DFT results

* trigonal ordered Si0.5Sn0.5 in P-3m1, trigonal, -2% uniaxial strain along [11-20]: hybrid DFT (HSE06) (remark: doubtful) calculated E_g (direct) 0.885 eV
* trigonal TiV3In2Ge2 in P3m1, trigonal: DFT (PBEsol) E_f 0.1 eV/atom
* monoclinic ordered Ca0.5Sr0.5O2 in C2/m, monoclinic, at 12 GPa: HSE06+BSE lowest direct exciton binding energy 1.850 eV, n_BSE(589 nm) 1.855
* orthorhombic Y2SeO5 in Aem2, orthorhombic: r2SCANh calculated bandgap 4.3 eV
* cubic Ni7Ge in Fm-3m, cubic: vdW-DF-C09 net magnetization 0.3 μB/atom
* tetragonal ordered Cd0.8Zn0.2Se0.2Te0.8 in I-4m2, tetragonal: DFT (PBEsol) bulk modulus K 45 GPa
* monoclinic C12H14N2O2Se4 in P21/c, monoclinic: DSH+SOC calculated bandgap 2.9 eV
* orthorhombic Cu2HgGeS4 in Ama2, orthorhombic: MACE-MPA-0 (machine-learned potential) atomic volume 21 Å3/atom [measured: Cu2HgGeS4 (I-42m): volume = 19.84 Å³/atom (diffraction)]